(N2H6)Cl2 [No. 205] / r2SCAN+rVV10 / volume: 11.9 Å^3/atom; vs experimental value: volume = 12.20 Å³/atom (291 K, diffraction)
Mg2AuGa [No. 225] / DFT-r2SCAN / volume: 17.9 Å^3/atom
ZnAu2Br4 [No. 121] / r2SCAN+rVV10 / volume: 28.1 Å^3/atom
YP7 [No. 14] / DFT-r2SCAN / volume: 19.2 Å^3/atom